formula	space group	method	remark	result	lab value
inverse spinel nickel gallium oxide	Imma, orthorhombic	Boltzmann equation in r2SCAN+U	without scattering by spins	κ$_{L}$,max/κ$_{L}$,min at 300 K from the r²SCAN+U phonon BTE 1.04; r2SCAN+U BTE phonon thermal conductivity κ$_{ph}$ in the direction of poorest heat conduction at 300 K 35.41 W m-1 K-1; directionally averaged κ$_{L}$ at 300 K (BTE, r2SCAN+U) 35.96 W m-1 K-1; average κ$_{lat}$ (r2SCAN+U, 300 K, grain size 50 nm) 10.0 W m-1 K-1	NiGa2O4 (alloy, Fd-3m): thermal conductivity = 4 W/(m K) (film, 40 nm, 295 K, time-domain thermoreflectance)
orthorhombic GdY$_{3}$V$_{4}$O$_{16}$	C222, orthorhombic	Boltzmann equation in r2SCAN+U	without scattering by spins	κ$_{L}$,max/κ$_{L}$,min at 300 K from the r²SCAN+U phonon BTE 1.32; r2SCAN+U BTE phonon thermal conductivity κ$_{ph}$ in the direction of poorest heat conduction at 300 K 5.96 W m-1 K-1; directionally averaged κ$_{L}$ at 300 K (BTE, r2SCAN+U) 6.61 W m-1 K-1; average κ$_{lat}$ (r2SCAN+U, 300 K, grain size 20 nm) 3.2 W m-1 K-1	-
popovite (Cu$_{5}$O$_{2}$(AsO$_{4}$)$_{2}$)	-	Boltzmann equation in r2SCAN+U	without scattering by spins	κ$_{L}$,max/κ$_{L}$,min at 300 K from the r²SCAN+U phonon BTE 2.70; r2SCAN+U BTE phonon thermal conductivity κ$_{ph}$ in the direction of poorest heat conduction at 300 K 1.53 W m-1 K-1; directionally averaged κ$_{L}$ at 300 K (BTE, r2SCAN+U) 2.77 W m-1 K-1	-
cubic ferric fluoride (FeF$_{3}$)	Fd$\bar{3}$m, cubic	Boltzmann equation in r2SCAN+U	without scattering by spins	κ$_{L}$,max/κ$_{L}$,min at 300 K from the r²SCAN+U phonon BTE 1.00; r2SCAN+U BTE phonon thermal conductivity κ$_{ph}$ in the direction of poorest heat conduction at 300 K 5.02 W m-1 K-1; isotropically averaged lattice contribution to the thermal conductivity at 300 K (DFT+U, r2SCAN functional) 5.02 W m-1 K-1	-